Calculated properties

When paraelectric LiTaO3 is calculated with DFT (r2SCAN), the V/N is 11 Å3/atom. Experiment gives LiTaO3 (R3c) a volume of 10.56 Å³/atom (diffraction).
We ran DFT-LDA on Cs2SnBr3Cl3 (Fmm2) and found that its V/N is 30 Å3/atom.
When ScFeRh (Imma) is calculated with PET-OMat-S (machine-learned potential), the V/N is 16 Å3/atom.
We ran DFT (PBEsol) on GaAl4As3Sb2 (R3m) and found that its V/N is 25 Å3/atom.
We ran PET-OMat-S+D3(BJ) (machine-learned potential) on β-Ga2O3 (C2/m) and found that its V/N is 11 Å3/atom. As measured, it has a volume of 10.44 Å³/atom (273 K, diffraction).
We ran DFT (PBE) on Pb3SeTe2 (P-3m1) and found that its V/N is 34 Å3/atom.
When CaGa2Si2 (I4/mmm) is calculated with DFT (PBE), the V/N is 20 Å3/atom.
When SnPb2S3 (Immm) is calculated with PET-OMAD-S (machine-learned potential), the V/N is 25 Å3/atom.
When Mg2Zn3S5 (R3m) is calculated with DFT (PBEsol), the V/N is 20 Å3/atom.
When LiAg (P4/mmm) is calculated with revPBE, the V/N is 17 Å3/atom. In the lab, LiAg (Pm-3m) shows a volume of 15.90 Å³/atom (diffraction).
We ran r2SCAN+D3(BJ) on ZnSnO3 (R32) and found that its V/N is 11 Å3/atom.
We ran DFT (PBEsol) on GdNi5 (P6/mmm) and found that its V/N is 13 Å3/atom. When it is measured, the volume is 13.79 Å³/atom (diffraction).
We ran DFT (r2SCAN) on Mg3CdSnSiO8 (R3m) and found that its V/N is 11 Å3/atom.
When AlIn3PAs2Sb (Amm2) is calculated with DFT (r2SCAN), the V/N is 23 Å3/atom.
We ran EAM (force field) on Cu (Fm-3m) and found that its V/N is 12 Å3/atom. Experiment gives it a volume of 11.81 Å³/atom (diffraction).
When Al2SbAs (P-4m2) is calculated with DFT-LDA, the V/N is 25 Å3/atom.
When ZB GaAs is calculated with DFT (PBE), the V/N is 24 Å3/atom. In experiments on it, the volume is 22.59 Å³/atom (diffraction).
When AlCu (R-3m) is calculated with EAM (force field) (remark: doubtful: it relaxed to a cell whose proportions differ from the given one's by over 8%), the V/N is 14 Å3/atom. Measurements on AlCu (C2/m) find a volume of 14.03 Å³/atom (diffraction).
We ran DFT (r2SCAN) on Si2SnGe (Pmm2) and found that its V/N is 24 Å3/atom.
When CuZnAl4 (I422) is calculated with DFT (PBE), the V/N is 16 Å3/atom.
When TiNbB2 (Amm2) is calculated with DFT (r2SCAN), the V/N is 11 Å3/atom.
When Ta2TiC3 (P-3m1) is calculated with PET-OMat-S (machine-learned potential), the V/N is 11 Å3/atom.
We ran DFT (PBE) on Cd3ZnSeSTe2 (Cm) and found that its V/N is 30 Å3/atom.
We ran DFT (PBE) on Ca2F3Br (R3m) and found that its V/N is 19 Å3/atom.